Computed values

| crystal | space group | system | method | remark | result | expt. |
|---|---|---|---|---|---|---|
| Fe4Si3Ti | No. 123 | neutral vacancy on the Si sublattice (site 3 of 3), 32-atom host supercell | HSE06 | - | calculated largest energy gap near the Fermi level 0.614 eV; calculated electronic gap between occupied and empty levels 0.000 eV | - |
| perovskite CsCaH3 | Pm-3m | neutral Ca vacancy, 40-atom cell | PBEsol | - | calculated largest energy gap near the Fermi level 2.617 eV; calculated electronic gap between occupied and empty levels 0.000 eV | - |
| BaSrBiSbO6 | R3 | Ti substituting for Bi, 1 in 4 | PBEsol | - | calculated largest energy gap near the Fermi level 1.673 eV; calculated electronic gap between occupied and empty levels 0.000 eV | - |
| O4SnSr2 | No. 138 | - | HSE06 | - | calculated largest energy gap near the Fermi level 4.524 eV; calculated electronic gap between occupied and empty levels 4.524 eV | O4SnSr2 (Cmce): optical gap 4.6 eV (roughly, at an unstated temperature, by optical absorption) |
| Zn3S2Se | Pm | In substituting for Zn (site 4 of 6), 1 in 12 | HSE06 | - | calculated largest energy gap near the Fermi level 2.010 eV; calculated electronic gap between occupied and empty levels 0.000 eV | - |
| ordered Mg0.5Zn0.5Se | No. 8 | neutral vacancy on the Se sublattice (site 5 of 8), 32-atom host supercell | HSE06 | - | calculated largest energy gap near the Fermi level 2.676 eV; calculated electronic gap between occupied and empty levels 2.676 eV | - |
| NiO4W | No. 13 | substitutional Li impurity at the Ni site, substituted fraction x = 1/4 | optPBE-vdW | not the ground state; doubtful | calculated largest energy gap near the Fermi level 0.696 eV | NiO4W (P2/c): optical gap 3.0 eV (from a Tauc plot that assumes an indirect gap, at room temperature, by optical absorption, on a platelet of compacted powder) |
| HfPt2S3Se3 | No. 156 | - | DD-r2SCANH | - | calculated largest energy gap near the Fermi level 0.823 eV; calculated electronic gap between occupied and empty levels 0.823 eV | - |
| ordered Si0.5Ge0.5O2 | No. 65 | neutral vacancy on the O sublattice (next to 1 Ge and 2 Si), 24-atom host supercell | HSEsol | - | calculated largest energy gap near the Fermi level 4.506 eV; calculated electronic gap between occupied and empty levels 4.506 eV | - |
| CrO5PZn | No. 2 | substitutional Au impurity at the Zn site, substituted fraction x = 1/4 | DD-r2SCANH | - | calculated largest energy gap near the Fermi level 2.502 eV; calculated electronic gap between occupied and empty levels 1.847 eV; cell spin magnetic moment 1 μ_B; maximum local spin moment 2.851 μ_B | - |
| Cd4Hg2S3Te3 | No. 1 | - | HSE06 | - | calculated largest energy gap near the Fermi level 0.623 eV; calculated electronic gap between occupied and empty levels 0.623 eV | - |
| Cd7ZnS5Se3 | P3m1 | - | B3PW91 | - | calculated largest energy gap near the Fermi level 1.974 eV; calculated electronic gap between occupied and empty levels 1.974 eV | - |